When unstrained GaSe (hexagonal, layered) is measured, the density is 5.03 g/cm³. When unstrained GaSe (ε (2H), P-6m2) is measured, a = 3.755, c = 15.946 Å. At the PBE+D3(BJ) level, 2H epsilon-GaSe (ε_[11-20] = -1.2%, uniaxial) shows a c of 15.89 Å, a theoretical density of 5.090 g cm⁻³, a mean distance to the closest neighbouring atom of 2.456 Å, a shortest bond length from Se to its first coordination sphere of 2.469 Å, a longest Se bond length in the first coordination shell of 2.477 Å and a mean transverse normal strain of 0.272 %.

At the r2SCAN meta-GGA level, Sr2ZrRuO6 [P4/mmm] (remark: doubtful: it includes the strain energy of another functional's geometry) shows a formation energy of -2.83 eV per atom.

According to GGA-PBE, Cu2Sc3GaO8 [R-3m] (-1.5% equibiaxial strain in (11-20)) has a net magnetization of 0.14 μB per atom.

At the GGA-PBEsol level, RuCo2IrSi8 [Pmmm] shows an atomic volume of 13.7 A^3/atom.

According to GGA-PBE, a sheet of In2Te3 (biaxial strain ε_∥ = +2.25%) (remark: doubtful) has a N(E) within ~0.2 eV of E_F of 0.417 states/eV per atom.

According to PET-MAD-S 1.6 (machine-learned potential), ordered SnS0.2Te0.8 [I4/mmm] (1.5 GPa) has an atomic volume of 30.0 A^3/atom.

According to GGA-PBE, MnFeAuAl [F-43m] (using the MnFeNiAl cell parameters) has a N(E) within ~0.2 eV of E_F of 0.504 states/eV per atom, an average electron speed at the Fermi level of 3.985 10⁵ m/s, a spin polarization near the Fermi level of 17.85 % and a highest spin moment of any atom of 2.750 Bohr magnetons.

According to revPBE, PbGeSi4N8 [F-43m] (remark: doubtful: it includes the strain energy of another functional's geometry) has a formation energy of -0.32 eV per atom.

At the SevenNet-0 (machine-learned potential) level, PdAl [R-3m] (using the AuAl cell parameters) shows an elastic tensor component C44 of 36.75 GPa, a VRH Poisson's ratio of 0.387, a speed of sound (longitudinal, polycrystalline) of 3.886 km/s, a transverse elastic wave velocity in the polycrystal of 1.667 km/s and an elastic Debye temperature θ_D of 216.0 K.

According to DFT-LDA, NbTiSi4 [C2/m] has a formation energy of -0.57 eV per atom.

At the GGA-PBE level, Hf4TaC5 [R-3m] (+2% equibiaxial strain in (10-10)) shows a N(E) within ~0.2 eV of E_F of 0.208 states/eV per atom.

According to GGA-PBE, HfO2 [Pnma] (using the TiO2 cell parameters) has a mean distance to the closest neighbouring atom of 1.964 Å and a mean Hf-site bond distance (CN = 5) of 2.015 Å.

According to HSE06 hybrid DFT, HfNbTi2O8 [Cmmm] has a highest spin moment of any atom of 0.329 Bohr magnetons.

According to GGA-PBE, Sn3SeTe2 [P-3m1] has an atomic volume of 31.5 A^3/atom.

According to GGA-PBEsol, Sr2TiMnO6 [P4/mmm] (+2.4% uniaxial strain along [110]) (remark: not the ground state) has an a of 3.885 Å, a c of 7.595 Å, a theoretical density of 5.420 g cm⁻³, a mean distance to the closest neighbouring atom of 2.064 Å, a shortest bond length from Ti to its first coordination sphere of 1.943 Å and a longest Ti bond length in the first coordination shell of 1.944 Å.

According to DFT-LDA, ScInAlN3 [C2/m] (-2.4% equibiaxial strain in (100)) (remark: doubtful) has a hole effective mass m_h* harmonically averaged over directions of 0.455 m₀ and a strain energy of 16.16 meV atom⁻¹.

According to GGA-PBE, Li2SbNbO6 [R-3] has a frequency of the lowest Γ-point optical mode (negative values denote imaginary frequencies) of 103.2 cm^-1.

At the rev-vdW-DF2 level, HfSiCSn [Pmm2] (using the PbSiCSn cell parameters) shows a mean distance to the closest neighbouring atom of 2.256 Å and a mean Hf-site bond distance (CN = 6) of 3.161 Å.

According to PBE+U, GdPdPb [P63/mmc] has an atomic volume of 23.9 A^3/atom.

At the GFN1-xTB (tight binding) level, ordered Ga0.5Al0.5As [Pmn2_1] shows an atomic volume of 22.8 A^3/atom.

Measurements on MgAg (Pm-3m) at ambient pressure find a volume of 16.85 Å³/atom (diffraction). At the PET-OMAD-S (machine-learned potential) level, β′-MgAg (4 GPa) shows an atomic volume of 16.7 A^3/atom.

At the GGA-PBE level, In2PSb [R3m] shows an atomic volume of 31.2 A^3/atom.

At the GGA-PBE level, Ca2AgIn [Amm2] (remark: without LO-TO splitting) shows a top zone-centre optical mode of 172 cm^-1.

At the PBEsol+SOC level, Sn [Fm-3m] (remark: doubtful) shows an average electron speed at the Fermi level of 14.59 10⁵ m/s.

According to WC, MoV [Cmmm] has a N(E) within ~0.2 eV of E_F of 0.873 states/eV per atom and an average electron speed at the Fermi level of 5.104 10⁵ m/s.

According to PBEsol+D3, RbSO2F [P2_1/m] (-1% equibiaxial strain in (001)) has a hole effective mass m_h* harmonically averaged over directions of 3.550 m₀, a strain energy of 0.840 meV atom⁻¹ and an average in-plane stress (σ_xx + σ_yy)/2 (tensile > 0) of -0.778 GPa.

At the SevenNet-0+D3(BJ) (machine-learned potential) level, ordered In0.5Al0.5P0.5As0.5 [P3m1] (remark: without LO-TO splitting) shows a top zone-centre optical mode of 399 cm^-1.

According to GGA-PBE, Rb2NiBi2 [Cmcm] has a calculated lowest unoccupied minus highest occupied band energy on the Brillouin-zone sampling grid (can exceed the band gap, 0 if smaller than 0.1 eV) of 0.00 eV.

According to B3LYP, KPbCO3F [P-6m2] has a calculated E_g^dir of 5.380 eV.

According to HSE03, YScInN3 [P3m1] has a calculated E_g^dir of 2.951 eV.

Experiment gives GaAs (F-43m) a volume of 22.59 Å³/atom (diffraction). According to GGA-PBEsol, WZ GaAs has an atomic volume of 23.0 A^3/atom.

At the PET-OMat-S (machine-learned potential) level, Li4NiHg2Sn [R3m] (under uniaxial strain of +1.6% in the [0001] direction, other dimensions fixed) shows a strain energy of 1.029 meV atom⁻¹ and a uniaxial stress (tension positive) of 1.187 GPa.